compound, symmetry, case, observed, theory, remark, result
CaPd3P, P4/nmm, -, -, r2SCAN meta-GGA, -, bulk modulus 117 GPa
TlSr8Cu15O16, C2/m, -, -, HSEsol, -, magnetic moment per atom 0.00 μ_B/atom
Ni5Ge3, P-62m, -, -, r2SCAN meta-GGA, -, volume 12.3 Å^3/atom
Ta7W8Zn, P-43m, no spin, -, r2SCAN meta-GGA, -, density 17.49 g cm⁻³; E_coh 7.56 eV per atom; electronic DOS g(EF) 0.544 per eV per atom
Ba3Bi2TeO9, P-3c1, -, -, r2SCAN meta-GGA, -, formation energy -2.11 eV per atom
pyrochlore Tl2Mn2O7, -, -, -, HSE06 hybrid DFT, -, formation energy -1.16 eV per atom
alpha-strontium manganite, P63/mmc, -, volume = 11.64 Å³/atom (diffraction), r²SCAN+U, -, volume 11.7 Å^3/atom
Zr5Sn3S (0001) surface, P63/mcm, alternative termination, -, r2SCAN meta-GGA, -, surface energy per unit area 1.56 J m-2
BaSb2Se4, P21/c, -, -, r2SCAN meta-GGA, -, bulk modulus 25 GPa
Al10Ge2O19, Cmc21, -, -, HSE06 hybrid DFT, -, formation energy -2.83 eV per atom
FeCo6Al5, P-3m1, -, -, r2SCAN meta-GGA, the magnetic order is undecided, maximum atomic magnetic moment μ_max 2.99 μ_B; magnetic polarization J 0.00 T; spin polarization ratio at the Fermi energy (absolute value) 0.00 %; energy of the lowest non-ferromagnetic order relative to the ferromagnetic state -2 meV per magnetic atom
CdAlAsSe, R3m, bismuth-on-selenium substitution, -, "r²SCAN+rVV10, against HSE06's band edges", -, donor transition level below the conduction band minimum 1.62 eV; EA − EV 1.11 eV; distance of the deepest charge transition level from the closer band edge 0.90 eV
Zr5Sn3Si, P63/mcm, -, -, r2SCAN meta-GGA, -, density 7.28 g cm⁻³; E_hull (compound itself excluded from the hull) -49 meV per atom; E_coh 5.52 eV per atom; electronic DOS g(EF) 0.52 per eV per atom
VCuAl2 (221) surface, P4/mmm, -, -, r2SCAN meta-GGA, -, work function 4.14 eV
tetragonal germanium disulfide (110) surface, I-42d, -, -, r²SCAN+rVV10, -, semilocal EA 3.77 eV; VBM depth below vacuum (semi-local functional) 6.59 eV
HfZr3C2, P-3m1, treated as non-magnetic, -, r2SCAN meta-GGA, -, density 7.67 g cm⁻³; E_coh 7.14 eV per atom; electronic DOS g(EF) 0.548 per eV per atom
Zn3P2S8, P-4n2, -, -, "the study of doping limits (r²SCAN, against HSE06's band edges)", -, "CBM energy minus n-type Fermi-level pinning energy 1.67 eV; p-type doping limit relative to the valence band maximum 0.64 eV; max(n-type doping limit below CBM, p-type doping limit above VBM) 1.67 eV"
BiAsTe3, P21/m, -, -, r²SCAN+rVV10, -, largest principal effective mass of holes 2.17 m₀; splitting between the top two valence bands at the VBM 0.42 eV; smallest energy separation to the next band among states near the valence band maximum 0.16 eV; energy separation between the VBM and the opposite-spin valence band edge 0.00 eV
Mg6In2N, P4/mmm, hydrogen interstitial, -, r2SCAN meta-GGA, -, ΔM_tot of the cell on adding one H atom 0.00 μ_B
Ag2HgSnTe3S (001) surface, Cm, -, -, r2SCAN meta-GGA, -, surface energy per unit area 0.22 J m-2
La2Rh4Zn3, Cmce, -, -, r2SCAN meta-GGA, -, magnetic moment per atom 0.00 μ_B/atom
Cu2HgSnTe4, I-42m, -, -, HSE06 with spin-orbit coupling, -, calculated energy gap 0.11 eV
TaGe (210) surface, P213, -, -, r2SCAN meta-GGA, -, surface energy per unit area 2.08 J m-2
AlSnO3, P-31m, -, -, r2SCAN meta-GGA, -, formation energy -2.37 eV per atom